DFT results

r2SCAN predicts that HfRb2Si3O9 (P6_3/m) has an incompressibility of 71 GPa. r2SCAN+rVV10 predicts that Na4O3H2 (I4/mmm) has an incompressibility of 19 GPa. r2SCAN gives Fe2CoPb (Cmcm) a net magnetic moment μ of 1.91 μB/atom. r2SCAN+U predicts that Ca14Ti13O39H4 (Pm) has an enthalpy of formation of -3.20 eV per atom. r2SCAN+rVV10 predicts that CdMg2Te3 (Cmc2_1) has a density of 4.45 g/cm³, a formation energy with respect to competing phases of 3 meV/atom and a cohesive energy (E_coh) of 2.93 eV per atom. r2SCAN+rVV10 predicts that a neutral antimony vacancy defect in Nb3Sb2Te5 (I-43m) (Sb-rich) has an energy of formation of 2.21 eV. r2SCAN predicts that AlMo3B8 (P6/mmm) has an incompressibility of 290 GPa. r2SCAN gives the (0001) surface of CrLiTe2 (P-3m1) a specific surface energy of 0.35 J m-2. r2SCAN predicts that Ta2Ag2Al2C (R-3m) has a calculated energy gap of 0.00 eV. band alignment in G0W0 (on r2SCAN's bands) predicts that the (010) surface of KNa2BiO4 (P2/c) has a G0W0 ionization potential of 5.62 eV, a G0W0 electron affinity of 2.42 eV, a G₀W₀ band-edge margin for HER at pH 7 of 1.61 eV, an E(O2/H2O) − E_VBM (G0W0, pH 7) of 0.36 eV and a lower of the G0W0 driving forces for HER and OER on the most stable facet at pH 7 of 0.36 eV. r2SCAN gives CdAlAsS (Pmn21) a modulus of elasticity in shear of 29 GPa and a Young's modulus of 75 GPa. r2SCAN+rVV10 gives Al2Hg3Mg2Li2S9 (Cm) a density of 4.21 g/cm³, a formation energy with respect to competing phases of 45 meV/atom and a cohesive energy (E_coh) of 3.53 eV per atom. r2SCAN predicts that Th2LiN3 (Immm) has a cell volume per atom of 14.5 Å³/atom. r2SCAN+rVV10 predicts that aluminium orthophosphate (AlPO4) (R-3) has a net magnetic moment μ of 0.00 μB/atom. HSE06 gives TiGeBAsO8 (P31) a calculated energy gap of 5.43 eV. r2SCAN+rVV10 gives Al4Ge3Sb4SiO24 (Pmm2) a modulus of elasticity in shear of 143 GPa and a Young's modulus of 358 GPa. HSE06 with spin-orbit coupling where it matters, averaged at 300 K, over all directions predicts that Be2ZnMgSe3S (Pm) has an avg. mh* at the HSE06 level of 0.54 mₑ. r2SCAN gives TaSbO4 (Pnna) a cell volume per atom of 13.7 Å³/atom. In experiments on it, the volume is 13.37 Å³/atom (diffraction). PBEsol predicts that RuScLaBaSiO3 (P4/nmm) has a density of 6.37 g/cm³, a formation energy with respect to competing phases of 2 meV/atom and a Fermi-level density of states of 0.23 per eV per atom. r2SCAN gives Hf2Ac2O7 (Fd-3m) an incompressibility of 170 GPa. r2SCAN predicts that the (010) surface of AlGa2Co (Cmcm) has a WF of 4.44 eV. HSE06 predicts that SnCa7Ge12O32 (Cm) has a cell volume per atom of 11.9 Å³/atom. HSE06 gives La3ZnGaSeS6 (P63) a calculated energy gap of 2.95 eV. r2SCAN gives In2Zn29O32 (Amm2) a modulus of elasticity in shear of 42 GPa and a Young's modulus of 115 GPa. HSE06 predicts that ThGeO4 (I41/amd) has a calculated energy gap of 5.82 eV. r2SCAN+U predicts that a neutral O vacancy in Li4Mg2Mn2Sc3AlO12 (C2) (O-rich) has an energy of formation of 6.89 eV. the study of adsorption in HSE06 (starting from r2SCAN's structures) gives the (101) surface of Zn4CuNi3 (I4/mmm) a HSE06 adsorption energy of H of -0.64 eV. r2SCAN+rVV10 gives cadmium dichloride (CdCl2) (R-3m) an enthalpy of formation of -1.43 eV per atom. Measurements on CdCl2 (R-3m) find a formation enthalpy of -389 kJ/mol (298 K). r2SCAN+rVV10 predicts that AlGeSbO6 (P4_2nm) has a conduction-band density of states effective mass of 0.32 mₑ, a hole density-of-states effective mass of 1.35 mₑ, a minimum interband spacing to the next-higher band over near-edge electron states of 1.87 eV, a lightest principal electron mass of 0.30 mₑ, a maximum directional electron effective mass of 0.34 mₑ and an energy of the lowest opposite-spin conduction state above the conduction band minimum of 0.00 eV. r2SCAN gives Nb2HfCa2RbCsO10 (Pmc2_1) a net magnetic moment μ of 0.00 μB/atom. r2SCAN predicts that MgNb2O6 (P3) has a density of 4.89 g/cm³, a formation energy with respect to competing phases of 52 meV/atom and a cohesive energy (E_coh) of 6.45 eV per atom. Experimentally, MgNb2O6 (columbite, Pbcn) has a density of 5.04 g/cm³. HSE06 predicts that Rb2GdScO4 (P2/m) has an enthalpy of formation of -2.69 eV per atom.